Zr2Fe12P7 [P-6] by r²SCAN => volume 11.7 Å³ per atom [observed: volume 12.00 Å³/atom (diffraction)]
Gd₄Zr₃O₁₂ [P1] by r²SCAN => volume 13.5 Å³ per atom
BaGeB₂Se₆ [P1] by r²SCAN => volume 23.4 Å³ per atom
CeCuS₂ [P2₁/c] by r²SCAN => volume 20.2 Å³ per atom [observed: volume 20.40 Å³/atom (diffraction)]
CuGaCr₄Se₈ [F-43m] by r²SCAN => volume 20.6 Å³ per atom
InAlSe₂ [I4/mcm] by r2SCAN+rVV10 => volume 25.1 Å³ per atom
Ag₃BO₃ [R-3c] by r²SCAN => volume 13.6 Å³ per atom [observed: volume 13.59 Å³/atom (diffraction)]
KZnBe₃F₉ [P-6c2] by r²SCAN => volume 12.8 Å³ per atom [observed: volume 12.90 Å³/atom (diffraction)]
Ag₂CdZn₃Ga₂S₈ [P1] by r²SCAN => volume 21.2 Å³ per atom
LaMo6S8 [R-3] by r²SCAN => volume 18.8 Å³ per atom
BaNiP₂O₇ [P-1] by r2SCAN+U => volume 13.0 Å³ per atom
Ba3Nb2VO9 [P-3m1] by r2SCAN+U => volume 13.7 Å³ per atom
InGaVF6 [P312] by r2SCAN+U => volume 16.3 Å³ per atom
PrB₂O₄Cl [P-1] by r²SCAN => volume 13.3 Å³ per atom [observed: volume 13.12 Å³/atom (diffraction)]
BaMoF₆ [P-1] by r2SCAN+U => volume 14.5 Å³ per atom
NaDyNiWO₆ [P2₁] by r2SCAN+U => volume 11.3 Å³ per atom [observed: volume 11.36 Å³/atom (300 K, diffraction)]